Calculated properties

crystal & method & volume [Å³/atom] & experimental value \\
\hline
cubic caesium cadmium chloride & MACE-MPA-0 (machine-learned potential) & 30.5 & volume = 28.12 Å³/atom (diffraction) \\
wolframite-type scandium tantalate & DFT-HSE06 & 11.7 & - \\